{"compound": "Co2NiSi6", "space_group": "I4/mmm", "system": "+2% uniaxial strain along [110], other dimensions held", "method": "PBE", "average nearest-neighbor distance ⟨dNN⟩ [Å]": 2.329, "minimum distance from Si to its nearest neighbors [Å]": 2.316, "largest Si–ligand distance in the first coordination shell [Å]": 2.361}
{"compound": "h-MgO", "space_group": "P63/mmc", "system": "-2.4% biaxial strain in the (11-20) plane", "method": "PBE", "strain energy [meV per atom]": 7.722, "mean in-plane stress σ∥ (positive = tensile) [GPa]": -4.405}
{"compound": "L12 LuGa₃", "method": "PBEsol", "D(E) averaged from about 0.2 eV below to about 0.2 eV above EF [states/eV per atom]": 0.383, "mean carrier speed at the Fermi energy [10⁵ m/s]": 7.909, "Hill shear modulus [GPa]": 45.67, "Hill Young's modulus EH [GPa]": 115.0, "elastic modulus C11 [GPa]": 138.8, "elastic modulus C12 [GPa]": 49.73}
{"compound": "HfTi₂SiO₈", "space_group": "Pm, no. 6", "system": "uniaxial strain ∥ [010]: -1.5%", "method": "r2SCAN", "mean atomic volume [A^3/atom]": 10.2}
{"compound": "Ba₂TiMoO₆", "space_group": "P4/mmm, no. 123", "method": "PET-OMAD-S (machine-learned potential)", "bulk modulus [GPa]": 180}
{"compound": "WS2", "space_group": "Fd-3m", "method": "SevenNet-0 (machine-learned potential)", "remark": "without LO-TO splitting", "top zone-centre optical mode [cm-1]": 409, "lab value": "WS2 (P63/mmc): highest zone-centre phonon = 438.3 cm⁻¹ (powder, 300 K, infrared reflectance)"}
{"compound": "Cu₂PbO₂", "space_group": "C2/c, no. 15", "system": "sheared by +6.75% between the [100] and [010] axes", "method": "LDA", "computed bandgap [eV]": 0.38, "lab value": "unstrained Cu2PbO2 (C2/c): band gap = 1.7 eV (powder, optical measurement)"}
{"compound": "MnNiZn₂Te₄", "space_group": "Pmm2, no. 25", "method": "PET-OMat-S (machine-learned potential)", "bulk modulus [GPa]": 45}